Calculated properties

Calculations on antifluorite potassium hexachloroplatinate with PET-MAD-S 1.6 (machine-learned potential) yield an average volume per atom of 26.2 Å³/atom. Measurements on K2PtCl6 (Fm-3m) find a volume of 25.18 Å³/atom (98 K, diffraction).

With PBEsol, we obtain for β-quartz GeO2 (space group P6222) an average volume per atom of 16.4 Å³/atom. When GeO2 (P42/mnm) is measured, the volume is 9.23 Å³/atom (diffraction).

With PBEsol, we obtain for selenospinel Rh<sub>2</sub>CuSe<sub>4</sub> (+1.6% isotropic strain within the (001) plane) an average volume per atom of 19.4 Å³/atom.

With rVV10, we obtain for trigonal ordered Al<sub>0.5</sub>In<sub>0.5</sub>As (space group P-3m1) (at 1 GPa) an average volume per atom of 25.7 Å³/atom.

With SevenNet-l3i5 (machine-learned potential), we obtain for monoclinic NbTa<sub>2</sub>PAs<sub>2</sub> (space group Pm) an average volume per atom of 18.3 Å³/atom.

With revPBE+D3(BJ), we obtain for orthorhombic Ge<sub>2</sub>N<sub>2</sub>O (space group Cmc2<sub>1</sub>) an average volume per atom of 13.7 Å³/atom. Measurements on it find a volume of 13.68 Å³/atom (diffraction).

With Stillinger-Weber (force field), we obtain for Cd6TeS3Se2 (space group Cm) (+0.5% biaxial strain in the (001) plane) an average volume per atom of 27.3 Å³/atom.

Calculations on monoclinic TaVC<sub>2</sub> (space group P2/m) with LDA yield an average volume per atom of 9.8 Å³/atom.

With vdW-DF, we obtain for Ti2N2O (space group Cmc21) an average volume per atom of 17.0 Å³/atom.

With CHGNet 0.3.0 (machine-learned potential), we obtain for 6H-silicon carbide (space group P6<sub>3</sub>mc) an average volume per atom of 10.5 Å³/atom. Experimentally, it has a volume of 10.36 Å³/atom (6-layer polytype, diffraction).

Calculations on rhombohedral Mg<sub>2</sub>GeSiO<sub>6</sub> (space group R3) (R3 site ordering, fraction of unlike pairs = 25%) with MACE-MPA-0 (machine-learned potential) yield an average volume per atom of 9.6 Å³/atom.

Calculations on β-lithium aluminide with PBEsol yield an average volume per atom of 15.9 Å³/atom.

Calculations on rhombohedral Sn<sub>2</sub>Pb<sub>3</sub>S<sub>2</sub>Se<sub>3</sub> (space group R3m) (+3% isotropic strain within the (001) plane) with MACE-MPA-0 (machine-learned potential) yield an average volume per atom of 28.9 Å³/atom.

With PBEsol, we obtain for rhombohedral CaCNBi (space group R3m) an average volume per atom of 23.1 Å³/atom.

With PBE, we obtain for Bi (space group Im-3m) an average volume per atom of 31.5 Å³/atom. Experimentally, Bi (R-3m) has a volume of 35.38 Å³/atom (diffraction).

Calculations on monoclinic FePS<sub>3</sub> (iron phosphorus trisulfide) (space group C2/m) with rVV10 yield an average volume per atom of 19.6 Å³/atom. Experiment gives FePS3 (C2/m) a volume of 19.57 Å³/atom (diffraction).

Calculations on orthorhombic TiTaO<sub>4</sub> (space group Cmmm) (-1.5% isotropic strain within the (100) plane) with MACE-MPA-0 (machine-learned potential) yield an average volume per atom of 11.2 Å³/atom.

Calculations on triclinic Zn<sub>3</sub>MgHg<sub>2</sub>Se<sub>6</sub> (space group P1) (P1 site ordering, fraction of unlike pairs = 43%) with PBE yield an average volume per atom of 26.7 Å³/atom.

Calculations on cubic BN (boron nitride) (space group F-43m) (-1% isotropic strain within the (001) plane) with PBE yield an average volume per atom of 5.9 Å³/atom. Measurements on unstrained BN (F-43m) find a volume of 5.91 Å³/atom (diffraction).

With PBE, we obtain for honeycomb sodium iridate an average volume per atom of 11.7 Å³/atom.

Calculations on rock-salt titanium carbide (space group Fm-3m) with PBEsol yield an average volume per atom of 9.9 Å³/atom. In experiments on it, the volume is 10.13 Å³/atom (diffraction).

With AM05, we obtain for MgCdSSe (space group P3m1) an average volume per atom of 26.0 Å³/atom.

Calculations on rock-salt yttrium monoselenide (at 0.5 GPa) with PBE yield an average volume per atom of 23.9 Å³/atom. Experiment gives YSe (Fm-3m) at ambient pressure a volume of 23.76 Å³/atom (diffraction).

Calculations on cubic barium fluoride with revTPSS yield an average volume per atom of 20.2 Å³/atom. In experiments on it, the volume is 19.86 Å³/atom (diffraction).